Calculated properties

We ran PET-OMat-S (machine-learned potential) on Sc2BeP2S (P-6m2, No. 187) and found that its formation energy is -0.94 eV per atom.

We ran DFT-r2SCAN on VLaLiAs2 (Pmmm, No. 47) (moments aligned ferromagnetically) and found that its magnetic moment is 0.48 μB per atom.

We ran DFT-PBEsol on thallium indium sulfide-III and found that its formation energy is -0.55 eV per atom.

We ran DFT-r2SCAN on NbSiO4 (I41md) (remark: doubtful: a missing or small moment may come from starting with too little spin, or none) and found that its density of states within about 0.4 eV of the Fermi level is 0.396 states/eV per atom.

When GaZn2AgO4 (P2/m, No. 10) is calculated with DFT-PBEsol, the electron effective mass is 0.42 electron masses.

We ran PBE+D3 on Al8C3Si3 (C2/m) and found that its density of states within about 0.4 eV of the Fermi level is 0.249 states/eV per atom.

When Cs2SnI6 (Fm-3m) (-3% biaxial strain in the (001) plane, other dimensions held) is calculated with PET-MAD-S 1.6+D3(BJ) (machine-learned potential), the energy relative to the unstrained cell is 7.803 meV/atom and the mean in-plane stress, positive in tension is -1.096 GPa.

When CuAgNb2 (P4mm, No. 99) is calculated with DFT (LDA), the lowest optical phonon at the zone centre (negative if imaginary) is 129.8 cm⁻¹.

When Si4C3Ge (P3m1) is calculated with rev-vdW-DF2, the volume is 13.4 Å³ per atom.

Experiment gives unstrained YCuO2 (phase not stated) an optical gap of 3.5 eV. When delafossite YCuO2 (R-3m, No. 166) (under +4.5% shear between [0001] and [1-100]) is calculated with DFT-PBEsol, the calculated band gap is 2.61 eV.

When unstrained Au2P3 (C2/m) is measured, the volume is 18.77 Å³/atom (diffraction). We ran PET-OMat-S (machine-learned potential) on Au2P3 (C2/m, No. 12) (+3% axial strain in the [001] direction) and found that its volume is 19.6 Å³ per atom.

When LuScO3 (R-3c, No. 167) is calculated with DFT-PBE (remark: without LO-TO splitting), the highest zone-center phonon is 593 cm⁻¹.

When ScAl7N8 (Pm) is calculated with DFT-PBE, the lowest optical phonon at the zone centre (negative if imaginary) is 141.1 cm⁻¹, the mean electronic relative permittivity is 4.905 and the long-wavelength refractive index (mean over directions) is 2.215.

When VYLi4O6 (C2, No. 5) is calculated with SevenNet-l3i5 (machine-learned potential) (remark: without LO-TO splitting), the highest zone-center phonon is 690 cm⁻¹.

When ZnCdSSe (P-6m2, No. 187) is calculated with rev-vdW-DF2, the volume is 26.5 Å³ per atom.

We ran DFT-PBEsol on a two-dimensional crystal of molybdenum(IV) selenide (MoSe2) and found that its ionization energy is 5.36 eV.